{"compound": "orthorhombic Zn2MgO3", "space_group": "No. 71", "system": "(001) facet, film 9.0 angstroms in thickness", "method": "DFT-PBEsol", "ionization potential (IP) [eV]": 5.8}
{"compound": "rhombohedral ordered InP0.8As0.2", "space_group": "No. 160", "system": "(11-20) facet, film 6.4 angstroms in thickness", "method": "DFT-PBE", "calculated minimum direct band gap [eV]": 0.917}
{"compound": "trigonal SnGe2SeTe2", "space_group": "No. 156", "system": "(11-20) facet, film 6.2 angstroms in thickness", "method": "DFT-PBE", "calculated band-gap energy [eV]": 0.3}
{"compound": "trigonal ZnCd2MgO4", "space_group": "No. 156", "system": "substitutional lanthanum impurity at the magnesium site, 1 out of 4", "method": "PET-OMat-S (machine-learned potential)", "substitutional energy [eV]": -1.5}
{"compound": "monoclinic InB2N3", "space_group": "No. 8", "method": "DFT-PBE", "V/N [Å3/atom]": 11}
{"compound": "L12 FeNi3", "space_group": "No. 221", "method": "MEAM (force field)", "V/N [Å3/atom]": 11, "measured": "volume = 11.14 Å³/atom (diffraction)"}
{"compound": "orthorhombic SnMgCaPBr3", "space_group": "No. 47", "method": "DFT (LDA)", "near-Fermi-level density of states (DOS, window half-width ≈ 0.4 eV) [states/eV per atom]": 0.121}
{"compound": "orthorhombic SnCs2GeBr3Cl3", "space_group": "No. 47", "method": "PET-OMat-S (machine-learned potential)", "remark": "doubtful: the cell and its end members may not have kept one structure", "energy relative to the composition-weighted average of Cs2SnGeBr6 and Cs2SnGeCl6 in their P4/mmm forms [meV/atom]": -1.208}
{"compound": "Pt2Sn2Se3S5", "system": "free-standing 2D crystal", "method": "DFT-PBE", "heat of formation [eV per atom]": -0.4}
{"compound": "Mg3CdH5F3", "space_group": "Amm2", "method": "DFT-PBEsol", "heat of formation [eV per atom]": -1.3}
{"compound": "cubic Zn3Ti3N", "space_group": "No. 227", "method": "DFT-PBE", "near-Fermi-level density of states (DOS, window half-width ≈ 0.4 eV) [states/eV per atom]": 0.698}
{"compound": "monoclinic ZrHfS2Se2", "space_group": "No. 6", "method": "r²SCAN+D3(BJ)", "length of lattice vector a [Å]": 6.027, "lattice constant b [Å]": 3.710, "c-axis length [Å]": 6.412}
{"compound": "cubic Si4GeC3", "space_group": "No. 215", "system": "neutral antisite germanium on the silicon sublattice, 32-atom simulation cell, with respect to the elemental phases", "method": "SCAN", "remark": "doubtful: it includes the strain energy of another functional's geometry", "E_form [eV]": 0.9}
{"compound": "orthorhombic ordered NbW0.5Mo0.5", "space_group": "No. 35", "method": "DFT-PBE", "V/N [Å3/atom]": 17}
{"compound": "cubic In", "space_group": "No. 217", "system": "tin substitutional (site 1 of 4), 1 out of 29", "method": "SevenNet-l3i5 (machine-learned potential)", "substitutional energy [eV]": 0.1}
{"compound": "hexagonal-diamond Ge", "system": "(10-11) facet, hydrogen-terminated film, 7.7 Å thick", "method": "DFT-PBE", "calculated minimum direct band gap [eV]": 1.045}
{"compound": "orthorhombic ordered Sc0.875Al0.125N", "space_group": "No. 65", "system": "neutral antisite aluminum on the scandium sublattice (site 3 of 3), 32 atoms per supercell", "method": "DFT (LDA)", "mean outward displacement of first-shell atoms from the defect site [Å]": -0.068, "max. displacement of host atoms [Å]": 0.090}
{"compound": "trigonal WMo2Ta3N6", "space_group": "No. 143", "method": "DFT-PBEsol", "calculated band-gap energy [eV]": 0.0}
{"compound": "hexagonal RuZr2C", "space_group": "No. 194", "method": "DFT (r2SCAN)", "near-Fermi-level density of states (DOS, window half-width ≈ 0.4 eV) [states/eV per atom]": 0.611}
{"compound": "orthorhombic FeVB2", "space_group": "No. 38", "system": "(010) facet, film 7.5 angstroms in thickness", "method": "DFT-PBE", "near-Fermi-level density of states (DOS, window half-width ≈ 0.2 eV) [states/eV per atom]": 0.663, "spin polarization near the Fermi level [%]": 3.89, "maximum local spin moment [μ_B]": 1.699}
{"compound": "hexagonal ordered W0.75Mo0.25Se2", "space_group": "No. 187", "method": "PBE+D3(BJ)", "length of lattice vector a [Å]": 3.278, "c-axis length [Å]": 25.53}
{"compound": "trigonal B4N3P", "space_group": "No. 156", "system": "(11-20) facet, film 5.4 angstroms in thickness", "method": "PET-MAD-S 1.6 (machine-learned potential)", "surface energy per unit area [J m⁻²]": -0.5}
{"compound": "cubic Cu", "space_group": "No. 225", "system": "(001) facet, film 3.6 angstroms in thickness", "method": "DFT-PBEsol", "near-Fermi-level density of states (DOS, window half-width ≈ 0.2 eV) [states/eV per atom]": 0.340}
{"compound": "TiSi", "system": "thin (001)-oriented layer, thickness ~10 Å, Pt replacing the outermost Si atoms", "method": "DFT-PBEsol", "magnetization M [μ_B/atom]": 0.0}